Calculated properties

Calculations on Ni4Au2Cu3 [C2/m] with GGA-PBEsol yield a magnetic moment of 0.09 μB per atom.
Calculations on Sn2Ti2Sc2O [I4/mmm, no. 139] with MACE-MPA-0 (machine-learned potential) yield a formation energy per atom of -1.20 eV atom⁻¹.
With r2SCAN meta-GGA, we obtain for a Pb dopant on a Pd site in δ-Al3Pd2 (3.57% Pb) a mean density of states in a window of roughly ±0.4 eV centred on EF of 0.206 states/eV per atom.
Calculations on a 2D sheet of SiBiTe3 [R-3, no. 148] (3 layers) with HSE06+D3 yield an average distance from each atom to its closest neighbor of 2.599 Å, a geometric thickness (center to center of the outermost atoms) of 18.58 Å and a mean interlayer spacing ⟨d⟩ of 7.313 Å.
With SevenNet-l3i5 (machine-learned potential), we obtain for Co4WNb [F-43m, no. 216] an average volume per atom of 12.5 A^3/atom.
With PET-OMAD-S (machine-learned potential), we obtain for a Te dopant on an As site in In4PAsSb2 [Amm2, no. 38] (1 in 4) a substitutional energy of -0.26 eV.
Calculations on the neutral Ni vacancy in CuNiNb6 [I4/mmm, no. 139] (32-atom cell) with SG4 yield a mean density of states in a window of roughly ±0.4 eV centred on EF of 0.998 states/eV per atom.
With HSE06 hybrid DFT, we obtain for a Pd dopant on a Pt site in Ag2PtSr5 [P-1, no. 2] (1 in 4) a mean density of states in a window of roughly ±0.4 eV centred on EF of 0.515 states/eV per atom.
With HISS, we obtain for a CuYBaSe3(010) slab [P21/m, no. 11] (8.2 Å film) an ionization potential of 5.61 eV.
With PET-OMAD-S (machine-learned potential), we obtain for a CuSc3Mg3Ge2(10-10) slab [P-62m, no. 189] (6.0 Å film) a surface energy per unit area of 1.33 J/m^2.
Calculations on a neutral Sb vacancy in Cu2MnSbS4 [I-42m] (32-atom cell) with HISS yield a net spin magnetic moment per cell of 14.69 Bohr magnetons and a largest local magnetic moment (spin contribution) of 4.395 Bohr magnetons.
Calculations on Sn3Ni3CaBa2Ge6 [Fmm2, no. 42] with SevenNet-l3i5 (machine-learned potential) yield a formation energy per atom of -0.43 eV atom⁻¹.
Calculations on a Cr dopant on a Ti site in rock-salt titanium(IV) carbide [Fm-3m, no. 225] (1 in 16) with HSE06 hybrid DFT yield a substitutional energy of 3.90 eV.
With r2SCAN meta-GGA, we obtain for a neutral Nb vacancy (4-fold site) in Nb4SiC2 [Cmcm] (42-atom cell, from the pure elements) an E_f of 4.27 eV.
Calculations on a neutral Y-on-Cu antisite defect in Zn2Cu4Y [I4/mmm, no. 139] (28-atom cell, from the pure elements) with GGA-PBEsol yield an E_f of 1.55 eV.
Calculations on Ti on a lattice site (16-fold site) in elemental tantalum (Ta) [P63/mmc, no. 194] (1 in 36) with PET-MAD-S 1.6 (machine-learned potential) yield a substitutional energy of 0.24 eV.
Calculations on the (100) surface of MgSnN2 [Pna21] (8.9 Å film) with MS1 yield an E_vac − E_CBM of 4.25 eV.
With GGA-PBEsol, we obtain for Co2CsS2 [I4/mmm, no. 139] a mean density of states in a window of roughly ±0.2 eV centred on EF of 0.778 states/eV per atom, a spin polarisation near the Fermi level of 40.32 % and a largest local magnetic moment (spin contribution) of 0.695 Bohr magnetons.
With GGA-PBEsol, we obtain for Ba2LaRuS5O [I4mm] (remark: not the ground state; doubtful: the cell and its end members may not have kept one structure) an enthalpy of mixing ΔH_mix from the Fm-3m end members Ba2LaRuO6 and Ba2LaRuS6 of 6.195 meV per atom.
Calculations on BeRbF3 [P212121, no. 19] with HSE06 hybrid DFT yield a unit-cell parameter a of 4.648 Å, a cell length b of 5.755 Å and a c lattice constant of 12.70 Å. In experiments on it, a = 4.64 Å (diffraction, on the paper's own axes).
With GFN1-xTB (tight binding), we obtain for InAl5PAs5 [Cm] a bulk modulus B0 of 66 GPa.
With r2SCAN meta-GGA, we obtain for the neutral Sr vacancy in CuAgSrGe2 [I-4m2, no. 119] (25-atom cell) a mean density of states in a window of roughly ±0.4 eV centred on EF of 0.387 states/eV per atom.
Calculations on Co substituting for Cu in HfTiAuCu [P4mm] (12.5% Co) with r2SCAN meta-GGA yield a unit-cell parameter a of 3.294 Å, a c lattice constant of 6.143 Å, an average distance from the dopant site to its 9 nearest neighbors of 2.758 Å and an atomic volume change ΔΩ/Ω0 of -0.341 %.
Calculations on a Pd dopant on a Ni site (3-fold site) in Ni3NbTi4Ge4 [Pm, no. 6] (1 in 6) with WC yield a mean density of states in a window of roughly ±0.4 eV centred on EF of 0.709 states/eV per atom.